How well do first-principles methods describe Y(HSeO3)(SeO3)·2H2O (P212121)?

### Volume
| source | value | notes |
|---|---|---|
| experiment | 11.44 Å³/atom | 120 K, diffraction |
| r2SCAN+rVV10 | 11.21 Å³/atom | calculated |